Task: estimate the GGA-PBEsol result for NiAs-type aluminum phosphide (P6_3/mmc, no. 194) (at 8 gigapascals).
Answer: atomic volume 14.9 Å³/atom

Task: estimate the r²SCAN result for Al1 Ga1 N1 P1 (R3m, no. 160).
Answer: atomic volume 15.5 Å³/atom

Q: What does MS2 give for A15 Cr3Ge (biaxial ε∥ = -1%, (001) plane)?
A: The atomic volume is 11.4 Å³/atom.

Q: What does BEEF-vdW give for Co1 Rh1 W2 (Pmm2, no. 25)?
A: The atomic volume is 14.2 Å³/atom.

Task: estimate the AM05+SOC result for Cd1 Cu1 Zr1 (P-6m2, no. 187).
Answer: atomic volume 17.4 Å³/atom

Task: estimate the PET-OMAD-S (machine-learned potential) result for Ba1 Ca2 Te3 (P-3m1, no. 164).
Answer: atomic volume 34.5 Å³/atom

Q: What does GFN1-xTB (tight binding) give for ordered In0.25Al0.75As (Pmm2, no. 25)?
A: The atomic volume is 22.6 Å³/atom.

Q: What does PET-OMat-S (machine-learned potential) give for Ni1 Sb1 Te1 (Pmn2_1, no. 31)?
A: The atomic volume is 22.3 Å³/atom.

Q: What does PET-MAD-S 1.6 (machine-learned potential) give for Fr1 Se2 Y1 (R-3m, no. 166)?
A: The atomic volume is 33.9 Å³/atom.

Task: estimate the HSE result for Cu1 Ni2 Zn5 (I4/mmm, no. 139).
Answer: atomic volume 12.7 Å³/atom

Task: estimate the rMS-RPBEl result for MgPbSeS (P1).
Answer: atomic volume 27.6 Å³/atom

Q: What does r2SCAN+D3(BJ) give for In4 S1 Se2 Te1 (Cm, no. 8) (biaxial ε∥ = -3%, (100) plane)?
A: The atomic volume is 29.3 Å³/atom.

Task: estimate the GFN1-xTB (tight binding) result for As1 B4 P2 Sb1 (R3m, no. 160).
Answer: atomic volume 13.3 Å³/atom

Task: estimate the GGA-PBEsol result for Mo3 Ru1 (P4/mmm, no. 123).
Answer: atomic volume 14.9 Å³/atom

Q: What does OFR2 give for Cu4 Mg1 Sc1 (F-43m, no. 216)?
A: The atomic volume is 14.1 Å³/atom.

Q: What does r²SCAN give for ordered Mg0.5Hg0.5S (R-3m, no. 166)?
A: The atomic volume is 24.1 Å³/atom.

Task: estimate the LDA result for perite PbBiO2Cl.
Answer: atomic volume 18.4 Å³/atom
When PbBiO2Cl (Cmcm) is measured, the volume is 19.49 Å³/atom (diffraction).

Q: What does MACE-MPA-0 (machine-learned potential) give for Cd4 Mg1 O7 Zn2 (Imm2, no. 44)?
A: The atomic volume is 14.8 Å³/atom.

Q: What does r2SCAN+D4+SOC give for ordered InAs0.8Sb0.2 (R3m, no. 160) (at 1.5 gigapascals)?
A: The atomic volume is 28.7 Å³/atom.

Q: What does AM05 give for L10 FePt (P4/mmm)?
A: The atomic volume is 13.4 Å³/atom.
In the lab, it shows a volume of 13.80 Å³/atom (diffraction).

Task: estimate the LDA result for LaIrZn (P-6m2) (+0.8% uniaxial strain along [1-100]).
Answer: atomic volume 20.8 Å³/atom

Q: What does PET-OMat-S+D3(BJ) (machine-learned potential) give for Re2 S2 Se4 W1 (Cm, no. 8)?
A: The atomic volume is 19.1 Å³/atom.

Task: estimate the SevenNet-l3i5 (machine-learned potential) result for B1 Co2 Si1 Y1 (I4mm, no. 107).
Answer: atomic volume 13.2 Å³/atom

Q: What does WC give for Ag3 Ga1 (Pm-3m, no. 221)?
A: The atomic volume is 16.8 Å³/atom.

Task: estimate the PET-OMat-S (machine-learned potential) result for Cr2GaB (P63/mmc).
Answer: atomic volume 11.6 Å³/atom

Q: What does optB88-vdW give for Al1 Cl6 Cs2 K1 (Fm-3m, no. 225)?
A: The atomic volume is 29.6 Å³/atom.

Q: What does MS-PBEl give for Ca1 O6 Pb2 Te1 (C2/m, no. 12)?
A: The atomic volume is 14.8 Å³/atom.

Q: What does BLYP give for In2 Pt1 (Fm-3m, no. 225)?
A: The atomic volume is 24.2 Å³/atom.
Experiment gives In2 Pt1 (Fm-3m) a volume of 21.48 Å³/atom (diffraction).

Q: What does rigid-ion Morse (force field) give for O8 Sr6 Zr1 (Fm-3m, no. 225)?
A: The atomic volume is 17.7 Å³/atom.

Task: estimate the r²SCAN result for Al1 C2 Ti2 V1 (P6_3mc, no. 186).
Answer: atomic volume 12.0 Å³/atom

Task: estimate the r2SCAN+D3(BJ) result for Cl1 I2 Y1 (C2/m, no. 12).
Answer: atomic volume 40.5 Å³/atom

Q: What does r²SCAN give for Ba4 Ge1 O8 Si1 (Pmn2_1, no. 31) (at 4 gigapascals)?
A: The atomic volume is 15.7 Å³/atom.